Calculated properties

We ran r2SCAN+rVV10 on Ca3TeO6 (R-3) and found that its conduction-band effective mass is 0.61 mₑ. We ran r2SCAN+rVV10 on ZrNiGa (P-62m) and found that its crystal density is 7.89 g/cc, its decomposition energy (negative if stable) is -48 meV/atom, its cohesive energy E_c is 5.34 eV per atom and its electronic density of states at the Fermi level N(E_F) is 0.29 per eV per atom. When Au2ZrGa (Fm-3m) is calculated with DFT (r2SCAN), the mean atomic volume is 18.1 Å3/atom. We ran DFT (r2SCAN) on CaIrO3 (Pnma) and found that its mean atomic volume is 11.4 Å3/atom. As measured, CaIrO3 (Cmcm) has a volume of 11.34 Å³/atom (diffraction). We ran r2SCAN+D4 on C2O (Cmcm) and found that its rigidity modulus is 104 GPa and its elastic modulus (E) is 247 GPa. When a (0 2 1)-oriented Zr2O surface (Pbcn) is calculated with DFT (r2SCAN), the electron work function is 3.58 eV. We ran G₀W₀@r2SCAN on KSrDyWO6 (F-43m) (remark: 4f levels left out) and found that its theoretical E_g^G₀W₀ is 4.47 eV. We ran DFT (r2SCAN) on Nb48Si15P (P1) and found that its rigidity modulus is 77 GPa and its elastic modulus (E) is 204 GPa.